{"compound": "GaIn₄As₃Sb₂", "space_group": "R3m, No. 160", "method": "vdW-DF2", "volume [A^3/atom]": 34.1}
{"compound": "CdGeN₂ (cadmium germanium nitride)", "space_group": "R3̄m, No. 166", "method": "DFT (PBEsol)", "volume [A^3/atom]": 16.0}
{"compound": "stannite Cu2HgGeS4", "space_group": "I-42m", "system": "-1% biaxial strain in the (110) plane", "expt.": "unstrained Cu2HgGeS4 (I-42m): volume 19.84 Å³/atom (diffraction)", "method": "r2SCAN meta-GGA", "volume [A^3/atom]": 19.7}
{"compound": "Ga₄PAs₂Bi", "space_group": "Amm2, No. 38", "method": "GFN1-xTB (tight binding)", "volume [A^3/atom]": 26.9}
{"compound": "HgTe (mercuric telluride)", "space_group": "F4̄3m, No. 216", "system": "(110) in-plane biaxial strain of +0.5%", "expt.": "unstrained HgTe (F-43m): volume 34.01 Å³/atom (diffraction)", "method": "r²SCAN+D3(BJ)+SOC", "volume [A^3/atom]": 34.7}
{"compound": "Sc₂NiSb", "space_group": "Amm2, No. 38", "method": "r2SCAN meta-GGA", "volume [A^3/atom]": 20.1}
{"compound": "TiSi₃C₄", "space_group": "P3m1, No. 156", "method": "r2SCAN meta-GGA", "volume [A^3/atom]": 11.0}
{"compound": "LiZn2InSe4", "space_group": "I-42m", "method": "MACE-MPA-0 (machine-learned potential)", "volume [A^3/atom]": 25.2}